PET-OMat-S (machine-learned potential) predicts that La3YBi4 (Cmmm) (+6.75% shear strain between [100] and [001]) has a lowest optical phonon at the zone centre (negative if imaginary) of 42.97 cm⁻¹.

DFT (PBEsol) gives Ga3AlPSb3 (Cm) (-2% biaxial strain in the (010) plane) (remark: without LO-TO splitting) a highest zone-center phonon frequency of 407 cm⁻¹.

DFT-LDA predicts that AlGaTe<sub>3</sub> (Cc, monoclinic) has a hole mass (harmonic mean over directions) of 0.595 m_e, a shear modulus (Hill average) of 19.24 GPa, a Young's modulus (Hill average) of 47.94 GPa, a highest zone-centre vibration of the computed cell of 338.5 cm⁻¹, a Poisson's ratio (Hill average) of 0.246 and a longitudinal speed of sound in a polycrystal of 3.297 km/s.

AM05 predicts that HfV<sub>2</sub>C<sub>2</sub> (R-3m, rhombohedral) has a volume of 11.3 Å³ per atom.

Experimentally, unstrained MgGeO3 (Pbca) has a static permittivity of 6.8 (polycrystal, microwave dielectric measurement). r2SCAN meta-GGA gives ilmenite-type magnesium metagermanate (R-3, rhombohedral) (ε_[0001] = -2%, uniaxial) a static dielectric constant of 10.0.

r2SCAN meta-GGA gives Ba2SrCaBi2Br2 (R3m) a formation energy of -1.71 eV per atom.

HSE06 hybrid DFT predicts that V3Ir5 (Amm2) has a volume of 13.5 Å³ per atom.

optB88-vdW gives HfTa<sub>2</sub>CN<sub>2</sub> (I4mm, tetragonal) a calculated band gap of 0.00 eV.

PET-OMat-S (machine-learned potential) gives NiRh<sub>2</sub>Ga<sub>3</sub> (P4/mmm, tetragonal) an elastic constant C44 of 66.21 GPa, a Poisson's ratio (Hill average) of 0.384, a longitudinal speed of sound in a polycrystal of 4.722 km/s, a transverse speed of sound in a polycrystal of 2.047 km/s and an elastic Debye temperature of 288.9 K.

DFT (PBEsol) gives GaAlNP (Pmn2<sub>1</sub>, orthorhombic) a formation energy of -0.47 eV per atom.

Stillinger-Weber (force field) gives Cd<sub>4</sub>ZnTe<sub>5</sub> (R3m, rhombohedral) (remark: without LO-TO splitting) a highest zone-center phonon frequency of 260 cm⁻¹.

Experiment gives CaMg2N2 (P-3m1) a band gap of 3.25 eV (powder, optical reflectance). DFT-LDA predicts that calcium magnesium nitride (P-3m1, trigonal) has a calculated band gap of 2.20 eV.

DFT (PBEsol) gives Ca2Au (Cmce) (remark: without LO-TO splitting) a highest zone-center phonon frequency of 178 cm⁻¹.

HSEsol gives Na2GeN2 (I4/mmm) (+1.5% biaxial strain in the (100) plane, other dimensions held) (remark: without LO-TO splitting) a highest zone-center phonon frequency of 995 cm⁻¹.

r2SCAN meta-GGA gives Ba2ZnGe (Fm-3m) (on the lattice of Ba2ZnSn) a density of states within about 0.2 eV of the Fermi level of 0.082 states/eV per atom.

TASK predicts that In<sub>2</sub>SeS (Cm, monoclinic) has a calculated band gap of 2.03 eV.

DFT (PBEsol) predicts that InZnAs<sub>2</sub> (P2/m, monoclinic) has a density of states within about 0.2 eV of the Fermi level of 0.377 states/eV per atom, a mean Fermi velocity of 8.413 10⁵ m/s, a Drude plasma energy (mean over directions) of 6.773 eV and a resistivity times mean free path, ρλ (mean over directions) of 11.22 10⁻¹⁶ Ω m².

r2SCAN meta-GGA predicts that Cs3RbNa2P2 (P3m1) has a lowest optical phonon at the zone centre (negative if imaginary) of 33.13 cm⁻¹.

r2SCAN meta-GGA gives Ca<sub>3</sub>AlO (Pm-3m, cubic) (ε_[110] = -1%, uniaxial) (remark: doubtful: the k-mesh, or the interpolation on it, may be too coarse) a volume of 22.3 Å³ per atom.

HSE06 hybrid DFT gives CdAs2 (I4122) (-1.5% biaxial strain in the (110) plane) a calculated smallest direct gap of 1.563 eV, an energy relative to the unstrained cell of 3.852 meV/atom and a mean in-plane stress, positive in tension of -1.658 GPa.

DFT-LDA predicts that rutile chromium dioxide (P4<sub>2</sub>/mnm, tetragonal) (remark: not the ground state) has a density of states within about 0.2 eV of the Fermi level of 0.700 states/eV per atom and a largest spin moment on one atom of 1.869 μB.

When unstrained AlAs (F-43m) is measured, the refractive index is 3.11 (at 633 nm). HSE06+BSE predicts that zinc-blende AlAs (F-43m) (-1.5% biaxial strain in the (001) plane) has a refractive index at 589 nm with excitons of 3.382.

r2SCAN meta-GGA gives Pt5Zn3 (R-3m) a density of 16.64 g/cm³, a mean distance to the nearest neighbour of 2.727 Å, a lattice constant a of 5.523 Å, a lattice constant c of 13.28 Å and a mean distance from the Zn site to its 12 nearest neighbours of 2.744 Å.

rev-vdW-DF2 gives tetragonal Heusler FeRh<sub>2</sub>Sn (remark: not the ground state) a formation energy of -0.23 eV per atom.

As measured, SrSi2 (I41/amd) has a volume of 22.63 Å³/atom (diffraction). r2SCAN meta-GGA gives tetragonal strontium disilicide a volume of 22.8 Å³ per atom.

HSE06 hybrid DFT gives ScInGaAl (Pmmm, orthorhombic) a volume of 19.0 Å³ per atom.

HSE12s gives Y<sub>2</sub>ScRh<sub>3</sub>Ni<sub>3</sub>In<sub>3</sub> (Imm2, orthorhombic) a volume of 16.9 Å³ per atom.

r2SCAN meta-GGA predicts that ScRu<sub>3</sub>C (Pm-3m, cubic) has a density of states within about 0.2 eV of the Fermi level of 0.578 states/eV per atom, a Drude plasma energy (mean over directions) of 4.370 eV and a resistivity times mean free path, ρλ (mean over directions) of 13.09 10⁻¹⁶ Ω m².

r2SCAN meta-GGA predicts that TiNb<sub>2</sub>Mo<sub>3</sub> (Cmm2, orthorhombic) (biaxially strained by +1.2% in the (100) plane) has a volume of 16.8 Å³ per atom.

HSEsol predicts that Lu<sub>4</sub>SnN<sub>2</sub>S (P-6m2, hexagonal) (lattice fixed to that of Sc<sub>4</sub>SnN<sub>2</sub>S) has a density of states within about 0.2 eV of the Fermi level of 0.205 states/eV per atom.

r2SCAN+D3(BJ)-ATM+SOC gives Cs<sub>2</sub>CaCl<sub>2</sub>I<sub>2</sub> (I4/mmm, tetragonal) (ε_[100] = +1.5%, uniaxial) an energy relative to the unstrained cell of 0.966 meV/atom and a uniaxial stress, positive in tension of 0.498 GPa.

Experiment gives unstrained VPt3 (Pm-3m) a volume of 14.49 Å³/atom (diffraction). GAM gives VPt3 (Pm-3m) (-1.5% uniaxial strain along [001]) a volume of 15.1 Å³ per atom.